| Compound | Space group | Case | Method | Result | experiment |
|---|---|---|---|---|---|
| GeSi<sub>2</sub> | Cm, no. 8 | - | DFT-PBEsol | length of lattice vector a 16.95 Å; cell parameter along the b axis 3.894 Å; unit cell dimension c 7.785 Å; D<sub>calc</sub> 3.420 g/cm^3; average nearest-neighbour interatomic distance 2.371 Å; ∠(a, c) of the conventional cell 103.3 degrees | - |
| Ga2AlB3N6 | Amm2 | - | PET-MAD-S 1.6+D3(BJ) (machine-learned potential) | softest optical mode frequency at q = 0 (negative if unstable) -144.3 cm^-1 | - |
| MoCl<sub>6</sub> | Im-3m, no. 229 | - | HSE06@PBE | computed E<sub>g</sub> (direct) 2.849 eV | - |
| LaYIn2O6 | P3m1 | at 9 GPa | rSCAN | conduction-band effective mass 0.36 m_e | - |
| In<sub>2</sub>GaSb<sub>3</sub> | I-4m2, no. 119 | - | DFT (LDA) | softest optical mode frequency at q = 0 (negative if unstable) 39.19 cm^-1 | - |
| MgZn<sub>2</sub>S<sub>2</sub>Se | P3m1, no. 156 | under 4 GPa pressure | HSEsol | computed electronic band gap 2.93 eV | - |
| HfTiCN | R3m, no. 160 | - | DFT-PBE | formation energy -1.32 eV atom⁻¹ | - |
| ordered Ge<sub>0.5</sub>Si<sub>2.5</sub>N<sub>4</sub> | Pm, no. 6 | (010) in-plane biaxial strain of +3% | DFT-PBEsol | length of lattice vector a 7.907 Å; cell parameter along the b axis 2.907 Å; unit cell dimension c 7.934 Å; D<sub>calc</sub> 3.410 g/cm^3; average nearest-neighbour interatomic distance 1.767 Å; shortest Ge–neighbor distance in the first coordination shell 1.819 Å | - |
| rock-salt AlN | - | (001) in-plane biaxial strain of -1% | DFT-r2SCAN | computed E<sub>g</sub> (direct) 6.101 eV | AlN (F-43m): smallest direct gap = 5.93 eV (film, spectroscopic ellipsometry) |
| Cd<sub>2</sub>Sn<sub>2</sub>SeTe<sub>3</sub> | P4/mmm, no. 123 | - | DFT-PBE | D<sub>calc</sub> 6.511 g/cm^3; average nearest-neighbour interatomic distance 3.038 Å; length of lattice vector a 4.352 Å; unit cell dimension c 12.44 Å; average distance from the Cd site to its 6 nearest neighbors 3.090 Å | - |
| rhombohedral Cr2Se3 | R-3 | - | WC | maximum local spin moment 3.320 μ_B | ordered moment = 2.6 μB (for Cr, 6.5 K, quoted from the magnetic structure study of Adachi et al.) |
| high-temperature clinoenstatite (MgSiO3) | C2/c | - | PBE0 | computed E<sub>g</sub> (direct) 7.513 eV | MgSiO3 (enstatite, Pbca): band gap = 8.8 eV (300 K, normal-incidence specular reflectance) |